First-principles data

Compound & Symmetry & Method & Remark & Result & measured \\
\hline
chalcopyrite AgGaSe2 & I-42d & BLYP & - & lattice parameter a 6.180 Å; cell parameter along the c axis 11.522 Å & a = 5.985, c = 10.9 Å (chalcopyrite, 298 K) \\
phenakite (beryllium orthosilicate) & - & GGA-PBE & - & lattice parameter a 12.575 Å; cell parameter along the c axis 8.315 Å & a = 12.472, c = 8.252 Å (phenacite) \\
KB6 & Pm-3m & r2SCAN0 & - & lattice parameter a 4.199 Å & a = 4.232 Å \\
CsOH (caesium hydroxide) & Cmc2$_{1}$ & r2SCAN+D3 & - & lattice parameter a 4.306 Å; b 11.342 Å; cell parameter along the c axis 4.458 Å & - \\
L12 PdAu$_{3}$ & - & revPBE & - & lattice parameter a 4.129 Å & - \\
CrP4 & C2/c & HSE06 & - & lattice parameter a 5.175 Å; b 10.887 Å; cell parameter along the c axis 5.992 Å; unit-cell angle β 111.70 deg & a = 5.192, b = 10.761, c = 5.77 Å (powder X-ray diffraction, on the paper's own axes) \\
CdI2-type magnesium diiodide & P$\bar{3}$m1 & r²SCAN & - & lattice parameter a 4.181 Å; cell parameter along the c axis 7.172 Å & a = 4.148, c = 6.894 Å (hexagonal) \\
gamma′-trinickel aluminide & - & LAK & - & lattice parameter a 3.584 Å & a = 3.577 Å (L1_2, powder, 298 K, annealed, X-ray diffraction) \\
C & Fd-3m & r2SCANh & - & lattice parameter a 3.552 Å & a = 3.567 Å (diamond, 298 K, recovered after high-pressure laser heating, powder XRD) \\
ThRh3 & Pm-3m & revTPSS & - & lattice parameter a 4.075 Å & a = 4.139 Å (Cu3Au type) \\
orthorhombic molybdenum hemicarbide & - & vdW-DF2 & - & lattice parameter a 4.833 Å; b 6.192 Å; cell parameter along the c axis 5.328 Å & a = 4.733, b = 6.029, c = 5.205 Å (orthorhombic beta phase, 300 K, Pbcn setting, powder XRD, on the paper's own axes) \\
Co$_{2}$FeGa & Fm$\bar{3}$m & optB86b-vdW & - & lattice parameter a 5.676 Å & a = 5.737 Å \\
cadmium silicon diphosphide chalcopyrite & - & r2SCAN-L & - & lattice parameter a 5.709 Å; cell parameter along the c axis 10.443 Å & a = 5.679, c = 10.431 Å (chalcopyrite, 298 K) \\
YbFe2O4 & R-3m & GGA-PBE & - & lattice parameter a 3.446 Å; cell parameter along the c axis 25.468 Å & a = 3.455, c = 25.054 Å (X-ray diffraction) \\
C15 ScIr$_{2}$ & - & optB86b-vdW & - & lattice parameter a 7.362 Å & a = 7.348 Å (C15) \\
orthorhombic palladium diselenide & Pbca & B3LYP & it relaxed far from the starting structure & lattice parameter a 5.800 Å; b 5.954 Å; cell parameter along the c axis 14.144 Å & a = 5.741, b = 5.866, c = 7.691 Å (powder, on the paper's own axes) \\
L21 Co$_{2}$TiAl & - & GGA-PBEsol & - & lattice parameter a 5.763 Å & a = 5.847 Å \\
alpha-strontium metatantalate & - & BEEF-vdW & - & lattice parameter a 11.176 Å; b 7.708 Å; cell parameter along the c axis 5.693 Å & a = 11.013, b = 7.632, c = 5.621 Å (diffraction, on the paper's own axes) \\
Rb2TeI6 & Fm-3m & LAK & - & lattice parameter a 11.822 Å & - \\
B1 cadmium monoxide & - & SCAN & - & lattice parameter a 4.699 Å & a = 4.695 Å (cubic) \\
Ta$_{5}$Ge$_{3}$ & I4/mcm & GGA-PBE & - & lattice parameter a 6.667 Å; cell parameter along the c axis 12.101 Å & a = 6.599, c = 12.01 Å (α) \\
double perovskite barium magnesium tungstate & Fm$\bar{3}$m & BLYP & - & lattice parameter a 8.267 Å & a = 8.134 Å (295 K, X-ray diffraction) \\
alpha-MgH2 & P42/mnm & vdW-DF-cx & - & lattice parameter a 4.510 Å; cell parameter along the c axis 3.024 Å & a = 4.517, c = 3.022 Å (rutile, tetragonal, 300 K, synchrotron powder XRD) \\
hexagonal tantalum disilicide & - & r²SCAN & - & lattice parameter a 4.781 Å; cell parameter along the c axis 6.556 Å & a = 4.784, c = 6.57 Å (hexagonal) \\